DFT results

| compound | space group | case | functional | remark | atomic volume [Å³ per atom] | experiment |
|---|---|---|---|---|---|---|
| D019 Co₃W | - | (0001) in-plane biaxial strain of -1.2% | r²SCAN | doubtful | 11.2 | unstrained Co3W (P63/mmc): volume = 11.69 Å³/atom (diffraction) |
| Ag₃Au₃CoIn₅ | P3m1, no. 156 | - | r²SCAN | doubtful: the run may have ended in a false, metastable or unconverged electronic or spin state | 21.7 | - |
| AlBCu₂O₄ | I4̄, no. 82 | - | vdW-DF2 | - | 10.4 | - |
| AuCoGa₂La | P4/nmm, no. 129 | - | MACE-MPA-0 (machine-learned potential) | - | 19.5 | - |
| Ti4Co3IrSb4 | P-43m | - | HSE | - | 17.0 | - |
| Ga₂OTi₆ | Fm3̄m, no. 225 | - | HISS+SOC | - | 14.5 | - |
| As₂GeO₈Pb | C2/m, no. 12 | - | AM05 | - | 13.5 | - |
| CoK₂Pd₂S₄ | Fmmm, no. 69 | non-spin-polarized | GGA-PBEsol | - | 22.0 | - |
| AgCr₂Ni | P4/mmm, no. 123 | - | PET-OMat-S (machine-learned potential) | - | 12.8 | - |
| rhombohedral double perovskite Ba₂BiO₆Sb | - | (0001) in-plane biaxial strain of -1% | GGA-PBEsol | - | 15.4 | unstrained Ba2BiO6Sb (R-3): volume = 15.66 Å³/atom (diffraction) |
| NbS₅TeW₂ | P3m1, no. 156 | - | SCAN+rVV10 | - | 19.6 | - |
| Co6PtGe4 | P3m1 | +3% biaxial strain in the (0001) plane | GGA-PBEsol | - | 13.1 | - |